DFT results

As measured, PbTe (Fm-3m) has a shear modulus of 23.1 GPa, a Young's modulus of 56.9 GPa, a Poisson's ratio of 0.27 (cubic, 293 K, polycrystal average from single-crystal data), a longitudinal speed of sound of 2807 m/s and a transverse speed of sound of 1610 m/s (300 K, ultrasonic pulse-echo). We ran PBEsol on altaite (lead telluride) and found that its Hill shear modulus is 27.23 GPa, its E_VRH is 67.94 GPa, its Poisson's ratio from the Hill-averaged bulk and shear moduli is 0.247, its v_L (polycrystal) is 3.124 km s⁻¹ and its transverse sound velocity v_t of the polycrystalline aggregate is 1.810 km s⁻¹.

We ran PET-MAD-S 1.6 (machine-learned potential) on rhombohedral SnGeSi6 [R3m, No. 160] and found that its Hill shear modulus is 45.19 GPa, its E_VRH is 113.5 GPa, its second-order elastic constant C11 is 143.5 GPa, its second-order elastic constant C12 is 48.59 GPa, its second-order elastic constant C13 is 40.06 GPa and its second-order elastic constant C33 is 152.7 GPa.

We ran PET-MAD-S 1.6 (machine-learned potential) on TaNb5AsP5 [Cm] and found that its Hill shear modulus is 96.26 GPa, its E_VRH is 242.1 GPa, its Poisson's ratio from the Hill-averaged bulk and shear moduli is 0.258, its v_L (polycrystal) is 6.277 km s⁻¹, its transverse sound velocity v_t of the polycrystalline aggregate is 3.587 km s⁻¹ and its Debye temperature from elastic constants is 469.1 K.

When hexagonal scandium phosphide [P6_3/mmc, No. 194] is calculated with MACE-MPA-0 (machine-learned potential), the Hill shear modulus is 26.58 GPa and the E_VRH is 72.46 GPa.

We ran SevenNet-0 (machine-learned potential) on ScTi2BiO6 [R3] (remark: doubtful: it relaxed to a cell whose proportions differ from the given one's by over 8%) and found that its Hill shear modulus is 45.30 GPa, its E_VRH is 122.5 GPa, its second-order elastic constant C11 is 215.8 GPa, its second-order elastic constant C12 is 125.2 GPa, its second-order elastic constant C13 is 102.3 GPa and its second-order elastic constant C33 is 168.3 GPa.

We ran PBE on orthorhombic InOH [Fddd, No. 70] and found that its Hill shear modulus is 52.41 GPa and its E_VRH is 134.9 GPa.

Measurements on TaHfC2 (alloy, Fm-3m) find a Young's modulus of 559.3 GPa. We ran PET-OMAD-S (machine-learned potential) on trigonal TaHfC2 [P-3m1, No. 164] and found that its Hill shear modulus is 148.8 GPa, its E_VRH is 373.2 GPa, its second-order elastic constant C11 is 446.6 GPa, its second-order elastic constant C12 is 104.6 GPa, its second-order elastic constant C13 is 154.8 GPa and its second-order elastic constant C33 is 586.3 GPa.

We ran LDA on cubic scandium nitride and found that its Hill shear modulus is 171.5 GPa, its E_VRH is 408.1 GPa, its second-order elastic constant C11 is 442.5 GPa, its second-order elastic constant C12 is 107.9 GPa, its second-order elastic constant C44 is 174.3 GPa and its Poisson's ratio from the Hill-averaged bulk and shear moduli is 0.190.

In the lab, Ti (P63/mmc) shows a shear modulus of 44 GPa (hexagonal), a Young's modulus of 107 GPa (in tension), a C11 of 162 GPa (hcp, single crystal), a C12 of 92 GPa (hcp), a C13 of 69 GPa (hcp, single crystal, 298 K) and a C33 of 180.7 GPa (α, hexagonal close-packed, single crystal, 298 K, adiabatic). We ran CHGNet 0.3.0 (machine-learned potential) on hcp titanium and found that its Hill shear modulus is 9.15 GPa, its E_VRH is 26.47 GPa, its second-order elastic constant C11 is 99.65 GPa, its second-order elastic constant C12 is 80.28 GPa, its second-order elastic constant C13 is 73.46 GPa and its second-order elastic constant C33 is 87.84 GPa.

When cubic Ca6SnSiN2 [Fm-3m, No. 225] is calculated with MACE-MPA-0 (machine-learned potential), the Hill shear modulus is 31.45 GPa, the E_VRH is 76.70 GPa, the second-order elastic constant C11 is 77.75 GPa, the second-order elastic constant C12 is 29.48 GPa, the second-order elastic constant C44 is 37.54 GPa and the Poisson's ratio from the Hill-averaged bulk and shear moduli is 0.220.

We ran PET-OMat-S (machine-learned potential) on tetragonal GaInNSb [P4/mmm, No. 123] and found that its Hill shear modulus is 33.91 GPa, its E_VRH is 87.74 GPa, its Poisson's ratio from the Hill-averaged bulk and shear moduli is 0.294, its v_L (polycrystal) is 4.077 km s⁻¹, its transverse sound velocity v_t of the polycrystalline aggregate is 2.204 km s⁻¹ and its Debye temperature from elastic constants is 274.2 K.

We ran MACE-MPA-0 (machine-learned potential) on tetragonal Fe3Ni5Zn2 [P4/mmm, No. 123] and found that its Hill shear modulus is 69.87 GPa, its E_VRH is 183.3 GPa, its second-order elastic constant C11 is 258.3 GPa, its second-order elastic constant C12 is 63.13 GPa, its second-order elastic constant C13 is 151.3 GPa and its second-order elastic constant C33 is 235.8 GPa.

When orthorhombic Ru2RhCo [Pmm2, No. 25] is calculated with PET-OMat-S (machine-learned potential), the Hill shear modulus is 131.1 GPa, the E_VRH is 330.9 GPa, the Poisson's ratio from the Hill-averaged bulk and shear moduli is 0.262, the v_L (polycrystal) is 5.941 km s⁻¹, the transverse sound velocity v_t of the polycrystalline aggregate is 3.375 km s⁻¹ and the Debye temperature from elastic constants is 473.5 K.

When trigonal CdHgSeTe [P3m1, No. 156] is calculated with PET-OMat-S (machine-learned potential), the Hill shear modulus is 12.98 GPa, the E_VRH is 34.89 GPa, the second-order elastic constant C11 is 54.61 GPa, the second-order elastic constant C12 is 30.76 GPa, the second-order elastic constant C13 is 24.71 GPa and the second-order elastic constant C33 is 66.61 GPa.

When monoclinic platinum diphosphide [C2/c, No. 15] is calculated with MACE-MPA-0 (machine-learned potential), the Hill shear modulus is 84.16 GPa, the E_VRH is 214.6 GPa, the Poisson's ratio from the Hill-averaged bulk and shear moduli is 0.275, the v_L (polycrystal) is 5.688 km s⁻¹, the transverse sound velocity v_t of the polycrystalline aggregate is 3.169 km s⁻¹ and the Debye temperature from elastic constants is 408.8 K.

When monoclinic Ca3Mg3N4 [P2/m, No. 10] is calculated with PET-OMat-S (machine-learned potential), the Hill shear modulus is 40.95 GPa, the E_VRH is 103.7 GPa, the Poisson's ratio from the Hill-averaged bulk and shear moduli is 0.266, the v_L (polycrystal) is 7.086 km s⁻¹, the transverse sound velocity v_t of the polycrystalline aggregate is 4.002 km s⁻¹ and the Debye temperature from elastic constants is 524.0 K.

We ran PET-OMat-S (machine-learned potential) on ZrHfN2 [Pmmn] and found that its Hill shear modulus is 132.9 GPa, its E_VRH is 337.3 GPa, its Poisson's ratio from the Hill-averaged bulk and shear moduli is 0.269, its v_L (polycrystal) is 6.367 km s⁻¹, its transverse sound velocity v_t of the polycrystalline aggregate is 3.578 km s⁻¹ and its Debye temperature from elastic constants is 519.1 K.

When tetragonal RuAl2 [I4/mmm, No. 139] is calculated with MACE-MPA-0 (machine-learned potential), the Hill shear modulus is 113.5 GPa, the E_VRH is 280.1 GPa, the second-order elastic constant C11 is 273.3 GPa, the second-order elastic constant C12 is 127.4 GPa, the second-order elastic constant C13 is 113.2 GPa and the second-order elastic constant C33 is 322.1 GPa.

We ran PET-MAD-S 1.6+D3(BJ) (machine-learned potential) on tetragonal zirconium silicon selenide [P4/nmm, No. 129] and found that its Hill shear modulus is 66.02 GPa, its E_VRH is 160.2 GPa, its second-order elastic constant C11 is 202.0 GPa, its second-order elastic constant C12 is 65.68 GPa, its second-order elastic constant C13 is 70.15 GPa and its second-order elastic constant C33 is 90.13 GPa.

As measured, ZnO (P63mc) has a shear modulus of 45.5 GPa (298 K, isotropic average from single-crystal elastic constants), a Young's modulus of 129 GPa (approximate, value used for microwire), a C11 of 209.7 GPa (single crystal, 300 K), a C12 of 121 GPa (wurtzite) and a C13 of 105.1 GPa (single crystal, 300 K). When B4 zinc oxide is calculated with PBEsol, the Hill shear modulus is 40.70 GPa, the E_VRH is 111.7 GPa, the second-order elastic constant C11 is 204.6 GPa, the second-order elastic constant C12 is 124.3 GPa and the second-order elastic constant C13 is 110.3 GPa.

We ran rigid-ion Morse (force field) on monoclinic Mg3Co5O8 [Pm, No. 6] (remark: not the ground state) and found that its Hill shear modulus is 32.02 GPa, its E_VRH is 88.04 GPa, its Poisson's ratio from the Hill-averaged bulk and shear moduli is 0.375, its v_L (polycrystal) is 6.113 km s⁻¹, its transverse sound velocity v_t of the polycrystalline aggregate is 2.734 km s⁻¹ and its Debye temperature from elastic constants is 401.0 K.

Measurements on CdS (P63mc) find a shear modulus of 15 GPa and a Young's modulus of 45 GPa. We ran r²SCAN on zincblende cadmium sulphide and found that its Hill shear modulus is 17.07 GPa, its E_VRH is 46.86 GPa, its second-order elastic constant C11 is 73.65 GPa, its second-order elastic constant C12 is 55.33 GPa and its second-order elastic constant C44 is 25.85 GPa.

We ran MACE-MPA-0 (machine-learned potential) on Rb2TeCl6 [Fm-3m] and found that its Hill shear modulus is 3.93 GPa, its E_VRH is 10.05 GPa, its second-order elastic constant C11 is 12.27 GPa, its second-order elastic constant C12 is 5.19 GPa, its second-order elastic constant C44 is 4.22 GPa and its Poisson's ratio from the Hill-averaged bulk and shear moduli is 0.278.

We ran MACE-MPA-0 (machine-learned potential) on trigonal NbTa2C3 [P-3m1, No. 164] and found that its Hill shear modulus is 203.4 GPa, its E_VRH is 515.1 GPa, its second-order elastic constant C11 is 627.0 GPa, its second-order elastic constant C12 is 220.3 GPa, its second-order elastic constant C13 is 254.4 GPa and its second-order elastic constant C33 is 592.0 GPa.

Experimentally, GaP (F-43m) has a shear modulus of 55.3 GPa (isotropic average of measured elastic constants). Experimentally, GaP (zincblende, F-43m) has a Young's modulus of 142.9 GPa (isotropic polycrystal average). We ran PET-OMAD-S (machine-learned potential) on hexagonal gallium phosphide and found that its Hill shear modulus is 44.38 GPa, its E_VRH is 111.7 GPa, its second-order elastic constant C11 is 141.3 GPa, its second-order elastic constant C12 is 53.39 GPa, its second-order elastic constant C13 is 34.93 GPa and its second-order elastic constant C33 is 165.2 GPa.

We ran BLYP on trigonal Cu2AlGaO4 [P-3m1, No. 164] and found that its Hill shear modulus is 63.67 GPa, its E_VRH is 166.7 GPa, its second-order elastic constant C11 is 227.7 GPa, its second-order elastic constant C12 is 71.50 GPa and its second-order elastic constant C13 is 79.39 GPa.

We ran PET-OMat-S (machine-learned potential) on tetragonal Cu2CdTiTe4 [I-42m, No. 121] and found that its Hill shear modulus is 12.15 GPa, its E_VRH is 33.56 GPa, its second-order elastic constant C11 is 56.85 GPa, its second-order elastic constant C12 is 41.13 GPa, its second-order elastic constant C13 is 41.98 GPa and its second-order elastic constant C33 is 61.11 GPa.

When VCo4Si10 [I4/mmm] is calculated with MACE-MPA-0 (machine-learned potential), the Hill shear modulus is 65.63 GPa, the E_VRH is 172.7 GPa, the second-order elastic constant C11 is 236.9 GPa, the second-order elastic constant C12 is 87.93 GPa, the second-order elastic constant C13 is 136.2 GPa and the second-order elastic constant C33 is 213.8 GPa.

Measurements on unstrained SnTe (Fm-3m) find a shear modulus of 20.8 GPa (isotropic average of measured elastic constants), a Young's modulus of 51.2 GPa (ultrasonic pulse echo), a Poisson's ratio of 0.267 (isotropic average of measured elastic constants), a longitudinal speed of sound of 3.23 km/s (298 K) and a transverse speed of sound of 1838 m/s. Measurements on unstrained SnTe (cubic, Fm-3m) find a Debye temperature of 140 K. We ran LDA on SnTe [R-3m] (on the lattice of GeTe) and found that its Hill shear modulus is 37.02 GPa, its E_VRH is 97.83 GPa, its Poisson's ratio from the Hill-averaged bulk and shear moduli is 0.321, its v_L (polycrystal) is 4.229 km s⁻¹, its transverse sound velocity v_t of the polycrystalline aggregate is 2.171 km s⁻¹ and its Debye temperature from elastic constants is 244.2 K.

We ran PBE on CdO [Fm-3m] and found that its Hill shear modulus is 43.59 GPa, its E_VRH is 117.3 GPa, its second-order elastic constant C11 is 179.8 GPa, its second-order elastic constant C12 is 100.7 GPa, its second-order elastic constant C44 is 46.51 GPa and its Poisson's ratio from the Hill-averaged bulk and shear moduli is 0.346.

We ran PET-OMAD-S (machine-learned potential) on trigonal CaLa2Sc [P-3m1, No. 164] and found that its Hill shear modulus is 3.95 GPa, its E_VRH is 11.24 GPa, its second-order elastic constant C11 is 31.38 GPa, its second-order elastic constant C12 is 29.59 GPa, its second-order elastic constant C13 is 13.71 GPa and its second-order elastic constant C33 is 46.02 GPa.

We ran PBE on monoclinic Pb6S3SeTe2 [C2/m, No. 12] and found that its Hill shear modulus is 26.34 GPa, its E_VRH is 66.34 GPa, its Poisson's ratio from the Hill-averaged bulk and shear moduli is 0.260, its v_L (polycrystal) is 3.253 km s⁻¹ and its transverse sound velocity v_t of the polycrystalline aggregate is 1.853 km s⁻¹.